Experiment gives TiBr2 (P-3m1) a formation enthalpy of -96.9 kcal/mol (298 K).
Task: estimate the vdW-DF-cx result for titanium dibromide [P-3m1, No. 164].
Answer: ΔE_f -1.11 eV/atom

Task: estimate the HSE06 result for CsGdTe3Zn [Cmcm, No. 63].
Answer: ΔE_f -1.29 eV/atom

Experimentally, Eu (phase not stated) has a Debye temperature of 118 K (low-temperature limit (0 K)).
Task: estimate the revPBE result for europium [Im-3m, No. 229].
Answer: speed of sound for longitudinal waves 2.03 km s⁻¹, transverse elastic wave velocity 1.16 km s⁻¹ and characteristic Debye temperature Θ 98.0 K

Task: estimate the BLYP result for C2CoLu [Amm2, No. 38].
Answer: ΔE_f -0.31 eV/atom

In the lab, Ba4Cu3Ge20 (Pm-3n) shows a volume of 22.53 Å³/atom (diffraction).
Q: What does HSE06 give for Ba4Cu3Ge20 [Pm-3n, No. 223]?
A: The cell volume per atom is 22.8 Å³ per atom.

Q: What does r²SCAN give for BaGa2Ge2O8 [P21/c, No. 14] (structure relaxed with r2SCAN+D4)?
A: The optical permittivity ε_opt is 2.89.

Q: What does PBE0 give for O12Rb2Se4Zn3 [P21/c, No. 14] (using the r²SCAN-relaxed structure)?
A: The calculated band gap is 6.40 eV.

Task: estimate the MACE-MPA-0 (a learned potential that was trained on PBE), at its own relaxed structure and not DFT's result for 2H-SnS2 [P-3m1].
Answer: cell volume per atom 24.7 Å³ per atom

Q: What does r2SCAN0 give for BaNaO9P3 [P212121, No. 19] (using the r²SCAN-relaxed structure)?
A: The calculated band gap is 8.62 eV.

When V5Si3 (I4/mcm) is measured, the formation enthalpy is -395 kJ/mol.
Q: What does rev-vdW-DF2 give for D8m pentavanadium trisilicide?
A: The ΔE_f is -0.57 eV/atom.

In the lab, CeO2 (Fm-3m) shows a formation enthalpy of -1089 kJ/mol (fluorite, 298 K).
Q: What does vdW-DF-cx give for ceria (CeO2) [Fm-3m]?
A: The ΔE_f is -3.55 eV/atom.

In experiments on Co2FeSi (Fm-3m), the saturation moment per atom is 1.482 μB (powder, 4.2 K, SQUID magnetometry).
Task: estimate the LAK result for Co2FeSi [Fm-3m].
Answer: magnetic moment per atom 1.50 μB per atom

Task: estimate the PBE result for RbCuZrS3 [Cmcm].
Answer: ΔE_f -1.29 eV/atom

When PbMoO4 (I41/a) is measured, the highest zone-centre phonon is 866 cm⁻¹ (powder, Raman).
Q: What does PBEsol give for scheelite-type lead molybdate (remark: without LO-TO splitting)?
A: The top zone-centre optical mode is 867 1/cm.

In experiments on Pt2V (Immm), the volume is 14.39 Å³/atom (diffraction).
Q: What does MS2 give for MoPt2-type Pt2V?
A: The cell volume per atom is 14.3 Å³ per atom.

Task: estimate the PBE0 result for CeNaP2Se6 [P21/c, No. 14].
Answer: calculated lowest direct bandgap 3.74 eV